We ran r²SCAN+U on Fe(OH)Cl (Cc) and found that its theoretical least direct gap is 3.02 eV.
When thallium(I) nitrate (No. 62) is calculated with DFT (PBEsol), the theoretical least direct gap is 3.06 eV.
We ran r²SCAN+rVV10 on Cs2MoI6 (Amm2) and found that its magnetic moment is 0.00 μB/atom.
We ran DFT (PBE) on the lead manganese oxide Pb2Mn3O8 (No. 12) and found that its magnetic moment is 0.00 μB/atom.
We ran HSE06 hybrid DFT on the cesium potassium lutetium oxide CsK2Lu3O6 (No. 12) and found that its volume is 16.3 Å³/atom.
When MgMn2Ti3O8 (R-3m) is calculated with r2SCAN meta-GGA, the formation energy is -2.86 eV/atom.
When CrSbO4 (I41md) is calculated with r²SCAN+U, the magnetic moment is 0.00 μB/atom.
When the rubidium chromium zirconium fluoride RbCrZrF7 (No. 63) is calculated with r²SCAN+U, the density is 3.93 g/cm³ and the energy above competing phases is 24 meV/atom.
When copper(III) fluoride (No. 167) is calculated with HSE06 hybrid DFT, the formation energy is -1.47 eV/atom.
When BaBiO2I (Cmcm) is calculated with r²SCAN+rVV10, the formation energy is -2.07 eV/atom.
We ran r²SCAN+rVV10 on the sodium lanthanum zinc phosphide Na2LaZn2P3 (No. 139) and found that its volume is 20.9 Å³/atom.
When the cadmium zinc vanadium oxide CdZnV4O8 (No. 82) is calculated with HSE06 hybrid DFT, the magnetic moment is 0.00 μB/atom.
We ran r²SCAN+rVV10 on the cesium lead bromide Cs3Pb2Br7 (No. 139) and found that its volume is 42.2 Å³/atom.
When lead bromide (No. 225) is calculated with r2SCAN meta-GGA, the formation energy is -1.03 eV/atom. When PbBr2 (Pnma) is measured, the formation enthalpy is -278.7 kJ/mol (standard enthalpy quoted from a thermochemical table).
We ran r²SCAN+U+rVV10 on manganese(II) chloride (No. 136) and found that its theoretical least direct gap is 4.04 eV.
We ran r²SCAN+U on NaFe2O3 (P21/m) and found that its formation energy is -1.66 eV/atom.
When the nickel technetium oxide NiTc2O8 (No. 164) is calculated with r²SCAN+U (remark: the magnetic order is undecided), the largest atomic moment is 1.71 μB, the magnetisation is 0.13 T and the lead of parallel spins over the best other order is 0.0 meV per magnetic atom.
We ran optB86b-vdW on α-palladium(II) chloride and found that its density is 4.31 g/cm³ and its energy above competing phases is 38 meV/atom. In the lab, PdCl2 (Pnnm) shows a density of 4 g/cm³ (orthorhombic, 291 K).
When the europium lead tin oxide Eu6PbSnO2 (No. 123) is calculated with r2SCAN meta-GGA, the magnetic moment is 4.20 μB/atom.
When the calcium silver silicide CaAg4Si2 (No. 65) (spin-restricted) is calculated with r2SCAN meta-GGA, the density is 6.74 g/cm³, the cohesive energy is 3.46 eV/atom and the states at Fermi level is 0.31 per eV per atom.
We ran DFT-LDA on silver phosphate (No. 8) and found that its formation energy is -1.22 eV/atom. Experimentally, Ag3PO4 (P-43n) has a formation enthalpy of -1.302 eV/atom (298 K).
We ran r2SCAN meta-GGA on the thulium indium boride Tm3InB (No. 221) and found that its density is 8.71 g/cm³ and its states at Fermi level is 0.912 per eV per atom.
We ran r²SCANh on AlSiCN (No. 156) and found that its formation energy is -0.95 eV/atom.
We ran r²SCAN+U on PdCrF6 (R-3) and found that its density is 4.72 g/cm³.